When monoclinic Ge6Si5C3 in #8 (+1% uniaxial deformation along [001]) is calculated with PBEsol, the volume per atom is 16.7 Å³ per atom. We ran r2SCAN on tetragonal LuCoGa5 in #123 (+1.6% uniaxial deformation along [110]) and found that its volume per atom is 16.5 Å³ per atom. We ran r²SCAN+D3(BJ) on monoclinic AgH4C2N3S2 in #14 and found that its volume per atom is 12.6 Å³ per atom. Experiment gives it a volume of 14.31 Å³/atom (diffraction). We ran r2SCAN on tetragonal Sr2Ca2Bi2Se in #139 (under 4 GPa pressure) and found that its volume per atom is 32.8 Å³ per atom.